Q: What does DFT-LDA give for a two-dimensional (2D) nanosheet of SbSe₂ in P3̄m1, #164 (1L nanosheet)?
A: The electronic density of states near the Fermi level (within about 0.2 eV) is 0.662 states/eV per atom.

Q: What does HSE06 hybrid DFT give for a neutral Hf interstitial in Hf3B2Bi in P63/mmc (36-atom cell)?
A: The electronic density of states near the Fermi level (within about 0.4 eV) is 0.329 states/eV per atom.

Task: estimate the DFT (PBEsol) result for a (100)-oriented film of Sc₄Ga₂O (film thickness ~8 Å, plane indexed on the ordered lattice, Al replacing the outermost Sc atoms).
Answer: workfunction 3.75 eV

Task: estimate the rev-vdW-DF2 result for a two-dimensional (2D) nanosheet of ordered GaTe₀.₅Se₀.₅ in P6₃mc, #186 (2 layers thick).
Answer: computed E_gap 0.81 eV
Experiment gives GaTe0.5Se0.5 (alloy, monoclinic, C2/m) a band gap of 1.8 eV (nanostructure, photoluminescence).